Calculated properties

tetragonal Ba2AuTe2F2 (space group P-4m2) was studied in r2SCAN+rVV10, where its ε_2 at 3 eV excluding the intraband (Drude) term equals 3.1 and its ε_2 at 5 eV excluding the intraband (Drude) term equals 7.1.
monoclinic Nb2V3As2 (space group C2/m) was studied in r2SCAN, where its Nb 4d orbital occupancy per atom equals 4.4, its occupied Nb 4d band center relative to the Fermi level equals -2.43 eV, its V 3d orbital occupancy per atom equals 4.0, its occupied V 3d band center relative to the Fermi level equals -1.90 eV, its As 4s orbital occupancy per atom equals 1.5 and its occupied As 4s band center relative to the Fermi level equals -12.67 eV.
Within r2SCAN, monoclinic Hf2Nb3Ge4 (space group P21/c) is found to have a Hf 5d orbital occupancy per atom of 3.1, an occupied Hf 5d band center relative to the Fermi level of -2.86 eV, a Nb 4d orbital occupancy per atom of 4.4, an occupied Nb 4d band center relative to the Fermi level of -2.84 eV, a Ge 4s orbital occupancy per atom of 1.2 and an occupied Ge 4s band center relative to the Fermi level of -9.93 eV.
Mn2FeReO6 (space group P21/c) was studied in r2SCAN+U, where its incompressibility equals 153 GPa.
Mg3Ni2RhIn3 (space group P-62m) was studied in r2SCAN, where its mean Bader atomic volume of magnesium equals 5.8 Å³, its mean Bader atomic volume of nickel equals 18.9 Å³, its mean Bader atomic volume of rhodium equals 27.9 Å³ and its mean Bader atomic volume of indium equals 23.2 Å³.
Within r2SCAN, tetragonal MgTiCo2 (space group P4/mmm) (remark: metallic, and in good metals electrons carry most of the heat) is found to have a Pugh's ratio B/G of 1.39, a longitudinal acoustic velocity of 5.98 km s⁻¹, a transverse elastic wave velocity v_t of 3.62 km s⁻¹, a mean sound speed of 4.00 km s⁻¹, a θ_D of 500 K and a κ_L,min of 1.3 W/(m·K).
Within r2SCAN, rhombohedral La2PtAl6Si4 (space group R-3m) is found to have a resistivity–mean free path product along the worst axis of 72.9 ×10⁻¹⁶ Ω m².
tetragonal Ba2Pt3AgSn4 (space group P-4m2) was studied in r2SCAN, where its density equals 9.69 g/cm3.
orthorhombic V5O4(BO3)2 (space group P21212) was studied in r2SCAN+U, where its d_NN(B–O) equals 1.37 Å and its d_NN(V–O) equals 1.92 Å.
Within r2SCAN+rVV10, Ba4N2HI (space group R-3m) is found to have a calculated band gap of 1.3 eV.
hexagonal MgZnSn (space group P63mc) was studied in r2SCAN, where its electronic density of states at the Fermi level N(E_F) equals 0.24 per eV per atom.
monoclinic Cs3GdP2S8 (space group P21) was studied in r2SCAN+rVV10, where its asymptotic Curie temperature equals -0.50 K.
Within r2SCAN+rVV10, orthorhombic Ca2ZnSb (space group Amm2) is found to have a single-crystal elastic constant C11 of 83.0 GPa, a single-crystal elastic constant C12 of 25.1 GPa, a single-crystal elastic constant C13 of 26.0 GPa, a single-crystal elastic constant C22 of 78.5 GPa, a single-crystal elastic constant C23 of 20.7 GPa and a single-crystal elastic constant C33 of 90.3 GPa.
Within r2SCAN, hexagonal TiCu2Zn3 (space group P63/mmc) is found to have an ε_2 at 0.5 eV excluding the intraband (Drude) term of 85, an ε_2 at 0.75 eV excluding the intraband (Drude) term of 53, an ε_2 at 1 eV excluding the intraband (Drude) term of 31, an ε_2 at 1.25 eV excluding the intraband (Drude) term of 26, an ε_2 at 1.5 eV excluding the intraband (Drude) term of 20 and an ε_2 at 2 eV excluding the intraband (Drude) term of 13.
tetragonal LaY3B24 (space group P4/mmm) was studied in r2SCAN, where its elastic shear modulus equals 97.7 GPa, its tensile modulus equals 248 GPa, its Poisson's ratio equals 0.27, its density equals 3.99 g/cm3, its incompressibility K equals 179 GPa and its A^U equals 3.3.
CsUO3 (space group Pm-3m) was studied in r2SCAN+U, where its principal component of the electric field gradient at the cesium site equals 0.00 ×10²¹ V/m², its principal component of the electric field gradient at the uranium site equals 0.00 ×10²¹ V/m², its principal component of the electric field gradient at the oxygen site equals 2.60 ×10²¹ V/m², its oxygen electric field gradient (EFG) asymmetry parameter equals 0.00, its O quadrupolar coupling constant C_Q (absolute value) equals 1.61 MHz and its highest pure quadrupole resonance frequency of oxygen equals 0.482 MHz.
Within r2SCAN, orthorhombic Y3Ir3Ga (space group Cmcm) is found to have an ε_2 at 0.5 eV excluding the intraband (Drude) term of 62, an ε_2 at 0.75 eV excluding the intraband (Drude) term of 47, an ε_2 at 1 eV excluding the intraband (Drude) term of 34, an ε_2 at 1.25 eV excluding the intraband (Drude) term of 29, an ε_2 at 1.5 eV excluding the intraband (Drude) term of 26 and an ε_2 at 2 eV excluding the intraband (Drude) term of 16.
Within HSE06, trigonal CsCdInCl6 (space group P312) is found to have a calculated minimum direct band gap of 5.10 eV and a calculated band-gap energy (incl. SOC) of 5.08 eV.
orthorhombic Ga3PSe3 (space group Pmn21) was studied in r2SCAN, where its Ga 4s orbital occupancy per atom equals 1.0, its centre of gravity of the occupied Ga 4s states with respect to the top of the valence band equals -7.77 eV, its Ga 4p orbital occupancy per atom equals 1.8, its P 3p orbital occupancy per atom equals 3.7, its centre of gravity of the occupied P 3p states with respect to the top of the valence band equals -3.87 eV and its Se 4p orbital occupancy per atom equals 4.4.
CsK2BS3 (space group Pmmn) was studied in r2SCAN+rVV10, where its Cs 5p orbital occupancy per atom equals 6.0, its centre of gravity of the occupied Cs 5p states with respect to the top of the valence band equals -8.37 eV, its K 3p orbital occupancy per atom equals 6.0, its centre of gravity of the occupied K 3p states with respect to the top of the valence band equals -13.48 eV, its B 2p orbital occupancy per atom equals 2.3 and its S 3p orbital occupancy per atom equals 4.9.
Within r2SCAN, L12 Mn3Ge (space group Pm-3m) is found to have a single-crystal elastic constant C11 of 150 GPa, a single-crystal elastic constant C12 of 50.8 GPa and a single-crystal elastic constant C44 of 83.2 GPa.
Ca5GeSi2 (space group I4/mcm) was studied in r2SCAN, where its reflectivity at 450 nm equals 49 %, its reflectivity at 550 nm equals 49 %, its reflectivity at 633 nm equals 42 % and its reflectivity at 650 nm equals 41 %.
AlB2-type thorium disilicide was studied in r2SCAN (remark: metallic, and in good metals electrons carry most of the heat), where its Pugh's ratio B/G equals 2.24, its longitudinal acoustic velocity equals 4.82 km s⁻¹, its transverse elastic wave velocity v_t equals 2.55 km s⁻¹, its mean sound speed equals 2.85 km s⁻¹, its θ_D equals 310 K and its κ_L,min equals 0.74 W/(m·K).
Within r2SCAN, tetragonal Nb4FeSi (space group I422) is found to have a d_NN(Fe–Si) of 2.54 Å and a d_NN(Nb–Si) of 2.64 Å.
Hf6VIr5 (space group Cmmm) was studied in r2SCAN, where its volume per atom equals 17 Å^3/atom.
LiAgCl2 (space group P-4m2) was studied in r2SCAN, where its E_form equals -1.3 eV/atom.
Experimentally, CsTmCdTe3 (Cmcm) has a volume of 36.54 Å³/atom (293 K, diffraction). CsTmCdTe3 (space group Cmcm) was studied in r2SCAN+rVV10, where its volume per atom equals 36 Å^3/atom.
La2RhPt6B (space group R-3m) was studied in r2SCAN, where its volume per atom equals 19 Å^3/atom.
Within r2SCAN, V2Ir5Pt (space group Amm2) is found to have a V 3d projected DOS at the Fermi level (states/eV per V atom) of 0.61, an Ir 5d projected DOS at the Fermi level (states/eV per Ir atom) of 0.44 and a Pt 5d projected DOS at the Fermi level (states/eV per Pt atom) of 0.38.
Within r2SCAN, Sc6ZrS8 (space group Fm-3m) is found to have a mean Bader atomic volume of scandium of 10.5 Å³, a mean Bader atomic volume of zirconium of 13.6 Å³ and a mean Bader atomic volume of sulfur of 25.3 Å³.
cubic K4LiCu3F12 (space group Im-3m) was studied in r2SCAN, where its volume per atom equals 13 Å^3/atom.
Na2BaTi2Si4O14 (space group Ima2) was studied in r2SCAN with spin–orbit coupling, where its valence-band spin splitting Δ_v equals 0.00 meV and its spin-splitting energy ΔE (CB) equals 0.00 meV.